Simulation summary

[LDA] BaPbZr2O6 (Pm): directionally averaged hole effective mass (harmonic mean) = 0.671 m_0
[PBEsol] Mg₂Na₂CS (P4mm, #99): directionally averaged hole effective mass (harmonic mean) = 0.937 m_0, Voigt–Reuss–Hill shear modulus = 24.04 GPa, Young's modulus (Voigt–Reuss–Hill average) = 61.06 GPa, elastic constant C11 = 103.2 GPa, elastic constant C12 = 5.75 GPa
[LDA] GeSi₂O₆ (C2, #5): calculated direct gap E_g,dir = 5.351 eV
[SevenNet-0 (machine-learned potential)] C49 titanium disilicide: average volume per atom = 14.4 Å³/atom; vs measured: TiSi2 (Fddd): volume 14.14 Å³/atom (diffraction)
[PBEsol] LiAg2Ge (Fm-3m): bulk modulus = 81 GPa
[r²SCAN] SnGe (F-43m): average volume per atom = 28.8 Å³/atom
[r²SCAN] Ge3As4 (I-43d), +0.8% biaxial strain in the (001) plane: lowest optical phonon frequency at Γ (imaginary shown as negative) = 54.06 cm⁻¹
[PET-OMAD-S (machine-learned potential)] Ga₂TlLa₃Pd₃ (P6̄, #174): lowest optical phonon frequency at Γ (imaginary shown as negative) = -33.56 cm⁻¹